Simulation summary

With PBE, we obtain for Lu₃O₄I (R3̄m) a formation energy of -3.06 eV per atom. Calculations on Li₂MgC₂O₆ (R3) (spin-restricted) with HSE06 yield a calculated smallest valence-to-conduction band separation at the same k-point of 6.74 eV and a density of 2.51 g/cm³. Calculations on TiO2 (C2/m) with r2SCANh yield a formation energy of -3.31 eV per atom. Measurements on TiO2 (TiO2 type) find a formation enthalpy of -945 kJ/mol. With r2SCAN, we obtain for LiZnAsO3 (P-1) a magnetization M of 0.00 μB/atom. With r2SCAN, we obtain for Na4Al3Ti3O12Cl (P63) a formation energy of -2.92 eV per atom. With r2SCAN, an upper bound, we obtain for NaYTc2O6 (Pmc21) an energy gain from the polar distortion of 37.5 meV atom⁻¹ and a ferroelectric switching barrier of 37.5 meV atom⁻¹. Calculations on MgBr₂O₆ (Fdd2) with HSE06 yield a calculated VBM–CBM gap of 5.60 eV. With PBE, we obtain for LiLa2FeO6 (P21/c) a cell volume per atom of 11.6 A^3/atom. With r2SCAN, we obtain for BaSrHg intermetallic (I4mm) a formation energy of -0.42 eV per atom. With HSE06, we obtain for Cs₂PbAs₂ (cesium lead arsenide) (Ibam) a calculated VBM–CBM gap of 1.29 eV. With HSE06, we obtain for K₂PdTe₂ (potassium palladium telluride) (Cmc2₁) a calculated smallest valence-to-conduction band separation at the same k-point of 1.90 eV. Calculations on AlLiKRbF₆ (F4̄3m) with r2SCAN yield a bulk modulus B of 54 GPa. With r2SCAN+U, we obtain for CaNiO₃ (calcium nickel oxide) (C2/m) a cell volume per atom of 11.0 A^3/atom. With r2SCAN+rVV10, we obtain for Na₂BaSnS₄ (sodium barium tin sulfide) (I4̄2d) a density of 3.54 g/cm³, an energy above the convex hull of competing phases of -16 meV atom⁻¹ and a crystal binding energy relative to isolated atoms of 3.95 eV per atom. Experiment gives it a density of 3.498 g/cm³ (tetragonal, single crystal, calculated from X-ray cell). Calculations on Mg₂CdSb₂ (magnesium cadmium antimonide) (P3m1) with r2SCAN+rVV10 yield a density of 5.15 g/cm³, an energy above the convex hull of competing phases of 10 meV atom⁻¹ and a crystal binding energy relative to isolated atoms of 2.45 eV per atom. With HSE06, we obtain for B2 MgTe a cell volume per atom of 25.2 A^3/atom. As measured, MgTe (P63mc) has a volume of 33.00 Å³/atom (diffraction). Calculations on MgFe₃O₅ (magnesium iron oxide) (Cmcm) with r2SCAN+U yield a largest local moment of 3.88 μB, a magnetic polarization J of 0.00 T and an energy by which FM order is favored over the best competing order of -94 meV per magnetic atom. With PBE, we obtain for ordered In₀.₅Al₁.₅O₃ (R32) a cell volume per atom of 9.8 A^3/atom. Calculations on LuUO4 (Fddd) with r2SCAN yield a formation energy of -3.75 eV per atom. With PBE, we obtain for CrF3 (Pm-3m) a calculated VBM–CBM gap of 1.49 eV. Calculations on LaVSe₃ (lanthanum vanadium selenide) (Cmcm) with PBE yield a largest local moment of 1.34 μB, a magnetic polarization J of 0.00 T, a magnitude of the spin polarisation of the Fermi-level density of states of 0.0 % and an energy by which FM order is favored over the best competing order of -63 meV per magnetic atom. Calculations on BaB₂S₄ (Cc) with r2SCAN yield a cell volume per atom of 21.6 A^3/atom. Measurements on BaB2S4 (Cc) find a volume of 20.99 Å³/atom (diffraction). With r2SCAN+U, we obtain for CoO (cobalt oxide) (C2/m) a formation energy of -1.20 eV per atom. In experiments on CoO (cubic, Fm-3m), the formation enthalpy is -239.3 kJ/mol (298 K). With r2SCAN, we obtain for ScC₈N (Pmma) a density of 2.32 g/cm³, an energy above the convex hull of competing phases of 235 meV atom⁻¹, a crystal binding energy relative to isolated atoms of 7.17 eV per atom and an electronic density of states at the Fermi level N(EF) of 0.04 per eV per atom. Calculations on Al₂GeO₅ (C2/c) with r2SCAN yield a cell volume per atom of 9.0 A^3/atom. Calculations on Sc₃CoNi₂Sb₃ (scandium cobalt nickel antimonide) (I4̄m2) with r2SCAN yield a relative excess of N(E) just below EF over N(E) just above of 34 % and a smaller of the densities of states just below and just above the Fermi level of 0.31 per eV per atom. Calculations on CuNiBr₄ (copper nickel bromide) (Pmn2₁) with r2SCAN+U+rVV10 (remark: the magnetic order is undecided) yield a largest local moment of 1.62 μB, a magnetic polarization J of 0.00 T and an energy by which FM order is favored over the best competing order of -0.3 meV per magnetic atom. Calculations on LiB(OH)4 (P21) with evGW0 yield a calculated VBM–CBM gap of 9.84 eV. Calculations on Pd2Si (P-62m) with r2SCAN yield a cell volume per atom of 14.1 A^3/atom. In experiments on it, the volume is 13.94 Å³/atom (diffraction). With r2SCAN, we obtain for Y₃GaGe (yttrium gallium germanide) (Pnma) a magnetization M of 0.00 μB/atom. With r2SCAN+rVV10, we obtain for K₂CN₂ (I4/mmm) a magnetization M of 0.00 μB/atom. Calculations on MnPtGe2O6 (Cmmm) with r2SCAN yield a cell volume per atom of 10.5 A^3/atom.